DFT results

Crystal	Symmetry	System	Functional	Remark	Result	measured
AgAlS₂	P3m1	+0.5% isotropic strain within the (101̄0) plane	PET-OMAD-S (machine-learned potential)	-	frequency of the lowest Γ-point optical mode (negative values denote imaginary frequencies) 45.25 cm⁻¹	-
Cu₂Te₂Se	R3̄m	-	PET-MAD-S 1.6 (machine-learned potential)	-	frequency of the lowest Γ-point optical mode (negative values denote imaginary frequencies) -71.36 cm⁻¹	-
LuCdPO	R3̄m	-	MACE-MPA-0 (machine-learned potential)	without LO-TO splitting	maximum zone-center phonon frequency (no LO-TO splitting) 474 cm⁻¹	-
TiTaSb	I4/mmm	-	rev-vdW-DF2	-	E_form -0.32 eV/atom	-
Ba₂CaC₃N₆	C2/m	-	DFT (PBEsol)	-	static dielectric constant 9.4	-
CdBr3	C2	-	PET-OMAD-S (machine-learned potential)	without LO-TO splitting	maximum zone-center phonon frequency (no LO-TO splitting) 200 cm⁻¹	-
Pb₅Se₄Te	R3̄m	-	GFN1-xTB (tight binding)	-	bulk elastic modulus 97 GPa	-
AuCuHgGeS₄	I4̄	-	DFT-LDA	-	mean atomic volume 20.3 Å³/atom	-
Na₂PtP₂	Cmcm	-	PET-OMAD-S (machine-learned potential)	-	E_form -0.45 eV/atom	-
HfZr₂SiO₈	I4̄2m	-	r2SCAN meta-GGA	-	lattice constant a 4.956 angstrom; unit-cell parameter c 10.43 angstrom; mass density 6.704 g cm⁻³; mean nearest-neighbour (NN) spacing 1.886 angstrom; d_min(Zr–first shell) 2.030 angstrom; longest Zr bond length in the first coordination shell 2.030 angstrom	-
Mg₃Hf₂TiIr₃Ga₃	Imm2	-	DFT (PBEsol)	without LO-TO splitting	maximum zone-center phonon frequency (no LO-TO splitting) 358 cm⁻¹	-
PbMgZn₂Se₂Te₂	Cm	-	B1WC	-	calculated minimum vertical band gap 2.227 eV	-
Y2GeS	I-42d	on the lattice of In2GeS	DFT (PBEsol)	-	frequency of the lowest Γ-point optical mode (negative values denote imaginary frequencies) -50.09 cm⁻¹	-
CaTiGa	P4/nmm	on the lattice of CaScGa	WC	-	mean density of states in a window of roughly ±0.2 eV centred on EF 0.700 states/eV per atom	-
VPbO2	R-3m	+1% uniaxial strain along [1-100]	r2SCAN meta-GGA	without LO-TO splitting	maximum zone-center phonon frequency (no LO-TO splitting) 520 cm⁻¹	-
AgMgSn	I4mm	constrained to the AgInSn lattice	HSE06 hybrid DFT	-	calculated bandgap 0.00 eV	-
Be₂CdS₂Se	Cmc2₁	-	PET-OMat-S (machine-learned potential)	-	frequency of the lowest Γ-point optical mode (negative values denote imaginary frequencies) 58.98 cm⁻¹	-
Ga₂AlSb₃	F222	-	HSE06 hybrid DFT	-	mean atomic volume 23.2 Å³/atom	-
CdSiO₃	R3̄	-	HSE06 hybrid DFT	-	calculated bandgap 4.19 eV	CdSiO3 (P21/c): band gap = 5.1 eV (powder, 10 K, synchrotron UV-VUV luminescence excitation edge)
Rb₂CsIrCl₆	I4/m	-	DFT (PBEsol)	without LO-TO splitting	maximum zone-center phonon frequency (no LO-TO splitting) 333 cm⁻¹	-
AgNiIn2Bi2	F222	-	HSE06 hybrid DFT	-	calculated bandgap 0.00 eV	-
FrPtF6	R-3m	+2% biaxial strain in the (0001) plane, other dimensions held	HSE03	without LO-TO splitting	maximum zone-center phonon frequency (no LO-TO splitting) 645 cm⁻¹	-
InAl₂SeS₂	C2/m	-	HSE06+D3(BJ)	-	mean atomic volume 23.4 Å³/atom	-
ZnAl₂O₄	Cmcm	-	HSE06 hybrid DFT	-	calculated bandgap 5.53 eV	-